Calculated properties

When Ag3SF2 [C2/m, No. 12] is calculated with HSE06, the volume is 16.3 Å³/atom.
When Pd7Ag [Fm-3m, No. 225] is calculated with PBEsol, the volume is 14.8 Å³/atom.
When HfRuCoGa [F-43m] is calculated with HSE06, the volume is 14.2 Å³/atom.
We ran PBEsol on Ir5Ni [P4/mmm, No. 123] and found that its volume is 13.5 Å³/atom.
We ran HSE06 on NaLiZnS2 [P3m1] and found that its volume is 18.4 Å³/atom.
When CaMnCoP2 [I-4m2] is calculated with PET-OMat-S (machine-learned potential), the volume is 14.8 Å³/atom.
We ran r2SCAN on Au2Ag [Immm, No. 71] and found that its volume is 17.5 Å³/atom.
When BaPdInAl2 [I4mm] is calculated with SG4, the volume is 23.2 Å³/atom.
We ran PET-OMat-S+D3(BJ) (machine-learned potential) on BaCaAs2 [P-6m2] (+1% uniaxial strain along [1-100]) and found that its volume is 30.9 Å³/atom.
We ran LDA on TiTaWMo [Cmm2, No. 35] and found that its volume is 15.7 Å³/atom.
When copper chromium diselenide [R3m, No. 160] is calculated with HSE06, the volume is 19.3 Å³/atom. Experiment gives CuCrSe2 (R3m) a volume of 18.89 Å³/atom (diffraction).
When Ga3AlBN5 [R3m, No. 160] is calculated with PET-MAD-S 1.6 (machine-learned potential), the volume is 10.1 Å³/atom.
When Sr4Te3 [R-3m] (+1% uniaxial strain along [11-20]) is calculated with PET-MAD-S 1.6 (machine-learned potential), the volume is 42.1 Å³/atom.
When SiGeO4 [P1, No. 1] (biaxial ε∥ = +0.5%, (100) plane) is calculated with PBEsol, the volume is 13.3 Å³/atom.
When Rb2I2BrCl [Cm, No. 8] (superlattice with 1/1 periodicity) is calculated with MACE-MPA-0 (machine-learned potential), the volume is 47.3 Å³/atom.
We ran SevenNet-l3i5+D3(BJ) (machine-learned potential) on bismuth oxide [R3m, No. 160] and found that its volume is 19.7 Å³/atom. Experimentally, Bi2O3 (P-421c) has a volume of 16.88 Å³/atom (diffraction).
When In2Ga2S3Se [R3m, No. 160] is calculated with BEEF-vdW, the volume is 27.4 Å³/atom.
We ran r2SCAN on TaNbRh2Pt2Zn2 [C222, No. 21] and found that its volume is 14.9 Å³/atom.
When KRhS2 [P-3m1, No. 164] is calculated with PET-MAD-S 1.6 (machine-learned potential), the volume is 20.2 Å³/atom.
We ran PBEsol on tin sesquioxide [P21/c, No. 14] and found that its volume is 13.9 Å³/atom.
When Ca3Ta2O8 [R-3m] is calculated with r2SCAN+rVV10, the volume is 14.3 Å³/atom.
When ZnNbF6 [P312, No. 149] (pressure: 5 GPa) is calculated with LDA, the volume is 11.2 Å³/atom.
When ilmenite nickel titanate (-1% uniaxial deformation along [0001]) is calculated with r2SCAN (remark: not the ground state), the volume is 10.0 Å³/atom. Measurements on unstrained NiTiO3 (R-3) find a volume of 10.08 Å³/atom (diffraction).
We ran r2SCAN on W2VC2Si [Amm2] and found that its volume is 11.8 Å³/atom.